| Compound | Space group | System | Theory | Computed VBM–CBM gap [eV] | observed |
|---|---|---|---|---|---|
| Al₂BAs₃ | P3m1 | +1.2% shear deformation between [11̄00] and [0001] | GW (G₀W₀@PBE) | 1.0 | - |
| Al₃PAs₂ | P3m1 | - | GW (G₀W₀@LDA) | 1.8 | - |
| wurtzite zinc sulfide | - | +1.6% (0001) biaxial strain | GW (G₀W₀@PBE) | 3.4 | unstrained ZnS (2H, P63mc): band gap = 3.91 eV (2 K, gap at Gamma) |
| HgMgS₂ | R3m | - | WC | 0.7 | - |
| cubic mercuric fluoride | - | at 6 GPa | PBE0@PBE | 3.7 | - |
| CaMg₂Sb₂ | P3̄m1 | -1.5% (0001) biaxial strain | PBE0@PBE | 2.2 | - |
| CuAu-I GaAlAs₂ | - | (110)-plane biaxial strain: +2.4%, cell clamped out of plane | DFT-HSE06 | 1.5 | - |
| ScPdSb | F4̄3m | in the ScNiSb lattice | DFT-HSE06 | 0.6 | unstrained ScPdSb (F-43m): band gap = 0.23 eV |